With HSE06@PBE, we obtain for K2O3Zr in Pnma a calculated width of the largest electronic gap close to E_F of 5.344 eV and a calculated highest occupied to lowest unoccupied eigenvalue gap of 5.344 eV.

With GGA-PBE, we obtain for the Pb_Al defect (4-fold site) in AlGaO3 in Cm (25% Pb doping) a calculated width of the largest electronic gap close to E_F of 1.401 eV and a calculated highest occupied to lowest unoccupied eigenvalue gap of 0.000 eV. Measurements on AlGaO3 (alloy, R-3c) find a band gap of 6.45 eV (film, XPS energy-loss onset).

With GGA-PBE, we obtain for the As_Te defect in ordered PbS0.5Te0.5 in R-3m (14.3% As doping) a calculated width of the largest electronic gap close to E_F of 0.522 eV and a calculated highest occupied to lowest unoccupied eigenvalue gap of 0.000 eV.

Calculations on the V_In⁰ defect in InN4Sc2Y in P2/m (supercell of 32 atoms) with GGA-PBEsol (remark: doubtful: the moment doesn't fit the electron count, so bands are partly filled on this k-mesh) yield a calculated width of the largest electronic gap close to E_F of 0.750 eV and a calculated highest occupied to lowest unoccupied eigenvalue gap of 0.000 eV.

With r²SCAN, we obtain for Ga2STe2 in Cc a calculated width of the largest electronic gap close to E_F of 1.147 eV and a calculated highest occupied to lowest unoccupied eigenvalue gap of 1.147 eV.

With r²SCAN, we obtain for Mg3Sb2 in P-3m1 a calculated width of the largest electronic gap close to E_F of 0.590 eV and a calculated highest occupied to lowest unoccupied eigenvalue gap of 0.590 eV. Experiment gives it a band gap of 0.82 eV (0 K).

With HSE06@PBE, we obtain for Al3AsPSb in P3m1 a calculated width of the largest electronic gap close to E_F of 1.147 eV and a calculated highest occupied to lowest unoccupied eigenvalue gap of 1.147 eV.

Calculations on the V_Tl⁰ defect in a sheet of OTl2 (supercell of 36 atoms) with LDA yield a calculated width of the largest electronic gap close to E_F of 0.817 eV and a calculated highest occupied to lowest unoccupied eigenvalue gap of 0.000 eV.

Calculations on the Al_Si defect (site 1 of 3) in ordered Si0.5Ge0.5 in Imm2 (substituted fraction x = 1/15) with revPBE yield a calculated width of the largest electronic gap close to E_F of 0.469 eV and a calculated highest occupied to lowest unoccupied eigenvalue gap of 0.000 eV. As measured, Si0.5Ge0.5 (alloy, amorphous) has an optical gap of 1.45 eV (film, hydrogenated a-Si,Ge:H, about 50 at.% Ge, glow discharge, Tauc plot).

Calculations on the Sc_In⁰ defect in ordered Sc0.5In0.5N in R-3m (supercell of 28 atoms) with TPSS yield a calculated width of the largest electronic gap close to E_F of 1.788 eV and a calculated highest occupied to lowest unoccupied eigenvalue gap of 1.788 eV.

With AM05, we obtain for CdPbSSe in R3m a calculated width of the largest electronic gap close to E_F of 0.626 eV and a calculated highest occupied to lowest unoccupied eigenvalue gap of 0.626 eV.

Calculations on the Si_B defect in BCuS2 in I-42d (substituted fraction x = 1/8) with r²SCAN yield a calculated width of the largest electronic gap close to E_F of 1.883 eV and a calculated highest occupied to lowest unoccupied eigenvalue gap of 0.000 eV. As measured, undoped BCuS2 (I-42d) has a band gap of 3.61 eV (powder, UV-Vis diffuse reflectance).

With r²SCAN, we obtain for O2Ti in Fd-3m a calculated width of the largest electronic gap close to E_F of 3.788 eV and a calculated highest occupied to lowest unoccupied eigenvalue gap of 3.788 eV. As measured, O2Ti (phase not stated) has a band gap of 3.0 eV (298 K).

With optB88-vdW, we obtain for a neutral Te vacancy in YInTeSe in R3m (28-atom cell) a calculated width of the largest electronic gap close to E_F of 0.744 eV and a calculated highest occupied to lowest unoccupied eigenvalue gap of 0.744 eV.

With HSE03, we obtain for ordered Hf0.25Ti0.75O2 in Pm a calculated width of the largest electronic gap close to E_F of 4.223 eV and a calculated highest occupied to lowest unoccupied eigenvalue gap of 4.223 eV.

Calculations on Na6OS5 in P3 with GGA-PBEsol yield a calculated width of the largest electronic gap close to E_F of 0.938 eV and a calculated highest occupied to lowest unoccupied eigenvalue gap of 0.938 eV.

Calculations on N substituting for O (site 3 of 8) in Ti3VO8 in Pm (1 in 16) with GGA-PBE yield a calculated width of the largest electronic gap close to E_F of 1.866 eV and a calculated highest occupied to lowest unoccupied eigenvalue gap of 0.323 eV.

Calculations on the V_O⁰ defect (next to 2 Al) in AlO3Sc in R32 (supercell of 40 atoms) with B3LYP (remark: doubtful) yield a calculated width of the largest electronic gap close to E_F of 3.259 eV.

Calculations on the As_P defect in CNa2O7PSc in P21/m (substituted fraction x = 1/4) with HSE yield a calculated width of the largest electronic gap close to E_F of 5.894 eV and a calculated highest occupied to lowest unoccupied eigenvalue gap of 5.894 eV.

Calculations on Be2Cd3S5 in Cm with RPBE+D3 yield a calculated width of the largest electronic gap close to E_F of 1.727 eV and a calculated highest occupied to lowest unoccupied eigenvalue gap of 1.727 eV.

Calculations on the P_Se defect in SeTeW in P-6m2 (substituted fraction x = 1/8) with GGA-PBE yield a calculated width of the largest electronic gap close to E_F of 0.423 eV and a calculated highest occupied to lowest unoccupied eigenvalue gap of 0.000 eV.

With LDA, we obtain for Cd substituting for Al (next to 4 As) in Ga2Al2SbAs3 in C2 (1 in 12) a calculated width of the largest electronic gap close to E_F of 0.245 eV and a calculated highest occupied to lowest unoccupied eigenvalue gap of 0.000 eV.

With GGA-PBE, we obtain for willemite-II N4Si3 a calculated width of the largest electronic gap close to E_F of 4.118 eV and a calculated highest occupied to lowest unoccupied eigenvalue gap of 4.118 eV. As measured, N4Si3 (amorphous) has a band gap of 5.0 eV (approximate value).

Calculations on the V_Sn⁰ defect (next to 3 S and 3 Se) in GeS4Se4Sn3 in P-3m1 (supercell of 36 atoms) with HSE yield a calculated width of the largest electronic gap close to E_F of 0.947 eV and a calculated highest occupied to lowest unoccupied eigenvalue gap of 0.947 eV.